Calculated properties

1. Ag2F5 (space group P4/m): DFT-r2SCAN net spin moment 0.0 μB/atom
2. BaTe2O6 (space group Cmcm): r²SCAN+rVV10 mass density 6.23 g cm⁻³, atomisation energy per atom 4.46 eV/atom
3. GdSi2 (space group I41/amd): DFT-r2SCAN volume 19 Å^3/atom
4. Ra3PbO (space group Pm-3m): DFT-r2SCAN computed band-gap energy 0.0 eV
5. BaMn2N2 (space group I4/mmm): DFT-HSE06 net spin moment 0.0 μB/atom
6. CsLaCd2S4 (space group R-3m): r²SCAN+rVV10 net spin moment 0.0 μB/atom
7. Ac2MnFeO6 (space group P-1), transition: Curie: PBE+U linear response, mean field mean-field T_C from linear-response exchange parameters 589 K
8. KRh2Sb2 (space group I4/mmm): r²SCAN+rVV10 volume 25 Å^3/atom
9. Dy2PtAl6Si4 (space group R-3m): DFT-PBE formation energy -0.5 eV/atom
10. CsCl-type LaIn (space group Pm-3m): DFT-r2SCAN formation energy -0.6 eV/atom
11. Ca2FeAlO5 (space group P1): DFT-r2SCAN formation energy -2.8 eV/atom [experiment: Ca4Al2Fe2O10 (Ima2): formation enthalpy = -5066.8 kJ/mol (298 K)]
12. IrSeBr (space group P21/m): r²SCAN+D4 mass density 8.47 g cm⁻³, energy above the convex hull of competing phases 41 meV/atom
13. ZrNb2H4 (space group Fd-3m): DFT-r2SCAN formation energy -0.3 eV/atom
14. Si(BO3)Cl (space group R-3): optB86b-vdW mass density 2.02 g cm⁻³
15. Au2TeS (space group Cm): r²SCAN+D4 mass density 9.30 g cm⁻³, density of states at the Fermi energy 0.043 per eV per atom
16. NpCoSi2 (space group Cmcm): DFT-PBE formation energy -0.5 eV/atom
17. Li2MnSn3O8 (space group P2_1/c): r²SCAN+U formation energy -2.0 eV/atom
18. K2CoCl6 (space group Fm-3m): DFT-PBE formation energy -1.2 eV/atom
19. CaLa2C (space group R-3m): DFT-PBE net spin moment 0.0 μB/atom
20. SrSO4 (space group I4_1/amd): DFT-r2SCAN formation energy -2.4 eV/atom [experiment: SrSO4 (Pnma): formation enthalpy = -1453.1 kJ/mol, or -2.5101 eV/atom (298 K)]
21. CrCl3 (space group P6_3/mcm): DFT-r2SCAN largest atom-resolved magnetic moment 2.64 μB, magnetic polarization J 0.00 T, min(E_non-FM) − E_FM -65 meV per magnetic atom [experiment: CrCl3 (BiI3 type, R-3): saturation magnetisation = 0.39 T; CrCl3 (hexagonal): ordered moment = 2.7 μB (for Cr, neutron diffraction)]
22. SrGeOS2 (space group P212121): DFT-r2SCAN mass density 3.69 g cm⁻³, atomisation energy per atom 4.54 eV/atom [experiment: SrGeOS2 (orthorhombic): density = 3.51 g/cm³ (calculated from X-ray cell)]
23. CsAgCu2Se2 (space group P-31m): DFT-PBE volume 33 Å^3/atom
24. CsLaNb2O7 (space group P4/mmm): DFT-PBE volume 16 Å^3/atom [experiment: volume = 15.49 Å³/atom (296 K, diffraction)]